Simulation summary

We ran r2SCAN+rVV10 on ScZrI4 in Cm and found that its average volume per atom is 33.0 Å^3/atom.
When K2NaCoF6 in Immm, orthorhombic is calculated with r2SCAN+U, the average volume per atom is 14.0 Å^3/atom.
When Rh3InSnSb in P-6m2, hexagonal is calculated with r2SCAN, the average volume per atom is 19.4 Å^3/atom.
When AcAgSb2 in I4/mmm is calculated with PBEsol, the average volume per atom is 27.4 Å^3/atom.
When cesium metagermanate (Cs2GeO3) in Cmcm, orthorhombic is calculated with r2SCAN, the average volume per atom is 22.3 Å^3/atom. Experiment gives Cs2GeO3 (P21/c) a volume of 22.51 Å³/atom (diffraction).
We ran r2SCAN+rVV10 on β-zirconium diiodide and found that its average volume per atom is 32.2 Å^3/atom. Measurements on it find a volume of 31.73 Å³/atom (diffraction).
When PaSi3 in Pm-3m, cubic is calculated with r2SCAN, the average volume per atom is 17.3 Å^3/atom.
When LiHgSeBr in Pmm2, orthorhombic is calculated with HSE06, the average volume per atom is 27.8 Å^3/atom.
When LiNbN2 in Pnma, orthorhombic is calculated with r2SCAN, the average volume per atom is 11.8 Å^3/atom.
When PdSnS in Pca21, orthorhombic is calculated with r2SCAN+rVV10, the average volume per atom is 19.3 Å^3/atom.
We ran r2SCAN on Na3Hg6Sn4F23 in P1, triclinic and found that its average volume per atom is 17.2 Å^3/atom.
We ran r2SCAN on strontium niobium oxynitride (SrNbO2N) in I4cm, tetragonal and found that its average volume per atom is 13.4 Å^3/atom.
When rhombohedral lanthanum aluminate is calculated with HSE06, the average volume per atom is 10.8 Å^3/atom. In experiments on it, the volume is 11.05 Å³/atom (diffraction).
We ran r2SCAN on Tb2Mo2C3 in C2/m and found that its average volume per atom is 14.9 Å^3/atom.
We ran r2SCAN+rVV10 on Ba2Ca2Sb2Te in P212121 and found that its average volume per atom is 36.0 Å^3/atom.
When KBa4Nb3S12 in P-1, triclinic is calculated with r2SCAN, the average volume per atom is 31.9 Å^3/atom.
We ran rev-vdW-DF2 on Ti2WMoS10 in Pmn21 and found that its average volume per atom is 18.8 Å^3/atom.
We ran PBEsol on K2PbSnO3 in P21, monoclinic and found that its average volume per atom is 21.8 Å^3/atom.
We ran r2SCAN on MgNi4O5 in I4/m, tetragonal and found that its average volume per atom is 9.1 Å^3/atom.
When LiGaGe-type lithium zinc antimonide is calculated with r2SCAN, the average volume per atom is 20.3 Å^3/atom.
When Tl2Ni2VS4 in C222, orthorhombic is calculated with PBEsol, the average volume per atom is 19.6 Å^3/atom.
When KVWO6 in Cm is calculated with r2SCAN+rVV10, the average volume per atom is 14.2 Å^3/atom.
When RbAlTiO4 in P21, monoclinic is calculated with r2SCAN, the average volume per atom is 18.5 Å^3/atom.
When YPd2Ge2 in I4/mmm, tetragonal is calculated with r2SCAN, the average volume per atom is 18.2 Å^3/atom.